Boltzmann equation in the hybrid HSE06 run on aluminium tantalate (AlTaO4) [#109], temperature: 300 finished: directionally averaged HSE06 κL at 300 K = 10.8 W/m·K, HSE06 Boltzmann-transport lattice thermal conductivity κl along the poorest-conducting direction at 300 K = 10.62 W/m·K, lattice thermal conductivity anisotropy ratio κ_max/κ_min at 300 K (BTE, HSE06) = 1.02, average phonon linewidth as a percentage of frequency at 300 K from a BTE calculation at the HSE06 level = 1.92 %, coherence fraction κC/κL at 300 K (HSE06, BTE) = 4.56 % [measured: AlTaO4 (C2/m): thermal conductivity 3.9 W/(m K) (polycrystal, 94.5% dense, 298 K, laser flash with DSC heat capacity)]
Boltzmann equation in the hybrid HSE06 run on MgBeTe2 [#33], temperature: 300 finished: directionally averaged HSE06 κL at 300 K = 13.2 W/m·K, HSE06 Boltzmann-transport lattice thermal conductivity κl along the poorest-conducting direction at 300 K = 12.40 W/m·K, lattice thermal conductivity anisotropy ratio κ_max/κ_min at 300 K (BTE, HSE06) = 1.12, average phonon linewidth as a percentage of frequency at 300 K from a BTE calculation at the HSE06 level = 0.44 %, coherence fraction κC/κL at 300 K (HSE06, BTE) = 0.56 %